Computed values

Compound & Space group & System & Theory & Remark & Volume per atom [Å^3/atom] & experimental value \\
\hline
TaCo2 & C2/m & - & r2SCAN & doubtful: it relaxed to a cell whose proportions differ from the given one's by over 8% & 13 & TaCo2 (Fd-3m): volume 12.59 Å³/atom (diffraction) \\
VGaF$_{3}$ & Pm$\bar{3}$m & +2% biaxial strain parallel to (001) & PBEsol & - & 14 & - \\
Pb3SeTe2 & P-3m1 & - & optPBE-vdW & - & 34 & - \\
NbRu$_{4}$Al$_{3}$ & P4/mmm & - & HISS & - & 14 & - \\
AuCu$_{3}$ & I4/mmm & - & PBEsol & - & 13 & AuCu3 (Pm-3m): volume 13.08 Å³/atom (diffraction) \\
Ni$_{2}$AgSn & Ama2 & under 6 GPa pressure & SevenNet-l3i5 (machine-learned potential) & - & 14 & - \\
ZnGaSnBi$_{3}$ & Imm2 & - & r2SCAN & - & 34 & - \\
V$_{11}$Mo & Immm & - & HSE06 & doubtful: it relaxed to a cell whose proportions differ from the given one's by over 8% & 13 & - \\
AuSn & P4/mmm & - & PBEsol & - & 21 & AuSn (P63/mmc): volume 22.35 Å³/atom (diffraction) \\
ZrMoSn2S8 & C2/m & - & r2SCAN & - & 23 & - \\
Ti5Ir7 & P-3m1 & - & PBEsol & - & 15 & - \\
carbon diselenide & P4$_{2}$/mnm & under 3 GPa pressure & HSE06+D3 & - & 25 & - \\
brannerite-type ZnV2O6 & C2/m & -2% uniaxial strain along [001] & PBEsol & - & 11 & unstrained ZnV2O6 (C2): volume 11.07 Å³/atom (diffraction) \\
NaCuSe & Cmme & - & MACE-MPA-0 (machine-learned potential) & doubtful: it relaxed to a cell whose proportions differ from the given one's by over 8% & 25 & NaCuSe (P4/nmm): volume 19.11 Å³/atom (diffraction) \\
CoFeAs & P4/nmm & - & PET-OMat-S (machine-learned potential) & - & 13 & - \\
Mg4PdAg2 & R-3m & - & r2SCAN & - & 19 & - \\
Ba$_{3}$Sr$_{3}$Ir$_{3}$Al$_{2}$Ga & Cm & [010] axis strained uniaxially by +0.8% & HSEsol & - & 34 & - \\
Sr$_{2}$Ca$_{2}$Sb$_{2}$Se & I4/mmm & - & PBEsol & - & 34 & - \\
Y$_{3}$Sb$_{2}$Bi & P$\bar{3}$m1 & - & r2SCAN & - & 30 & - \\
La$_{2}$FeIr$_{4}$Ga$_{3}$ & P$\bar{4}$m2 & - & r2SCAN & not the ground state & 19 & - \\
Pd$_{3}$In$_{2}$Sn$_{3}$ & R$\bar{3}$m & - & r2SCAN & - & 21 & - \\
Sr3PbSn2O9 & P-3m1 & - & r2SCAN & - & 14 & - \\
Mn$_{2}$Co$_{3}$Au$_{3}$ & Pmmm & - & PBEsol & - & 13 & - \\
Ta$_{3}$W$_{2}$Mo$_{3}$ & Pmmm & -1% biaxial strain parallel to (001) & PBEsol & - & 16 & - \\
Sb$_{2}$Se$_{2}$Te & R$\bar{3}$m & - & rVV10 & - & 30 & Sb2Se2Te (R3m): volume 28.79 Å³/atom (diffraction) \\
Cu$_{2}$PbSe$_{2}$Te & Imm2 & - & r2SCAN & - & 26 & - \\
Ni$_{2}$CuSn & P4/mmm & - & r2SCAN & - & 13 & Ni2CuSn (Fm-3m): volume 13.05 Å³/atom (diffraction) \\
Sr$_{4}$CaZn & P4/mmm & -2.4% biaxial strain parallel to (001) & optPBE-vdW & - & 42 & - \\
Pb2Mg6Se4Te3S & Fmm2 & -2% biaxial strain in the (001) plane & CHGNet 0.3.0 (machine-learned potential) & - & 31 & - \\
In$_{3}$AlN$_{2}$As$_{2}$ & P3m1 & - & HSE06 & - & 20 & - \\
MgZn5S3Te3 & P3m1 & - & PBEsol & - & 24 & - \\
WIr$_{5}$ & Amm2 & +2.4% biaxial strain parallel to (100) & PET-MAD-S 1.6 (machine-learned potential) & - & 15 & - \\